Computed values

Compound, Symmetry, System, experiment, Method, Result
C6ON4, P21/c, -, -, evGW0 from r2SCAN, lowest direct quasiparticle bandgap at the evGW₀ level 8.61 eV
Bi2Al4O9, Pbam, -, volume 11.91 Å³/atom (diffraction), DFT (r2SCAN), mean atomic volume 11.9 Å3/atom
Sr2Fe2Si2C, C2/m, -, -, DFT (r2SCAN), net magnetic moment μ 0.00 μB/atom
Ti5Al2C3, R-3m, -, -, DFT (r2SCAN), mean atomic volume 13.2 Å3/atom
rock salt cadmium selenide, -, -, "CdSe (P63mc): cohesive energy 484 kJ/mol (heats of formation); CdSe (cadmoselite, wurtzite type, P63mc): density 5.66 g/cm³ (X-ray density)", DFT (r2SCAN), theoretical density 6.92 g/cm3; formation energy ΔEcp relative to the most competing phases 104 meV per atom; cohesive energy 2.46 eV per atom
Sc4SbTe3, I4/mmm, -, -, r2SCAN+rVV10, formation enthalpy -1.27 eV per atom
Ba4GdCu3O9, Pm-3n, -, -, DFT (r2SCAN), mean atomic volume 15.6 Å3/atom
Ta2CrB2(310) slab, P4/mbm, no spin, -, DFT (r2SCAN), work function φ 4.45 eV
ordered InSb0.125As0.875, F-43m, -, -, r2SCAN+rVV10, formation enthalpy -0.33 eV per atom
ordered Sb2Te1.5Se1.5, Cm, -, -, DFT (r2SCAN), formation enthalpy -0.21 eV per atom
ZnBeSi2N4, Pc, -, -, DFT (r2SCAN), theoretical density 4.17 g/cm3; formation energy ΔEcp relative to the most competing phases 31 meV per atom; cohesive energy 5.37 eV per atom
Sr4As2O, I4/mmm, -, -, hybrid DFT (HSE06), computed direct gap Eg^dir 1.90 eV
Rb2KAlO3, C2/m, -, -, the RPA on the volume (on r2SCAN's orbitals), RPA atomic volume 18.58 Å3/atom
CsCl-type TiZn, -, "double counting: fixed, bands: r2scan, kelvin: 600", -, r2SCAN+DMFT at 600 K with a fixed double counting, magnetic-ion PDOS normalized to the total DOS at the poorer DMFT gap edge (0 when the gap is absent or determined by a wide band) 0.00 %
Ti8O13, R-3, -, -, r2SCAN+U, net magnetic moment μ 0.00 μB/atom
Ta3Si2, P4/mbm, -, -, DFT (r2SCAN), formation enthalpy -0.61 eV per atom